Calculations on rock-salt NaCl (Fm-3m) (+2% uniaxial strain along [001]) with MS2 yield a volume of 22.1 Å³/atom. In experiments on unstrained NaCl (Fm-3m), the volume is 22.42 Å³/atom (295 K, diffraction).

Calculations on MnWAl2 (P4/mmm) with DFT-PBE yield a volume of 14.5 Å³/atom.

Calculations on CsCl-type LiAu with MACE-MPA-0 (machine-learned potential) (remark: without LO-TO splitting) yield a highest zone-center phonon of 307 cm-1.

With DFT-PBEsol, we obtain for HfZr3O8 (Pmm2) (+2% uniaxial strain along [010], other dimensions held) a computed band gap of 3.92 eV.

Calculations on Ge2As2Te5 (P-3m1) (at 3 GPa) with DFT (LDA) (remark: doubtful: the gap is so narrow that the bands may be crossed or inverted) yield a computed smallest direct gap of 0.122 eV.

With SevenNet-l3i5 (machine-learned potential), we obtain for SnCdO2 (P4mm) (remark: doubtful: it includes the strain energy of another functional's geometry) a formation energy of -0.99 eV/atom.

Calculations on SnSi2C3 (Cm) with DFT-PBEsol yield a mean distance from the Sn site to its first shell of neighbours of 2.431 Å.

With DFT-r2SCAN, we obtain for bcc Sb a lattice constant a of 3.770 Å, a density of 7.545 g/cm³ and a mean distance to the nearest neighbour of 3.265 Å. Measurements on Sb (α (rhombohedral), R-3m) find a density of 6.697 g/cm³ (299 K).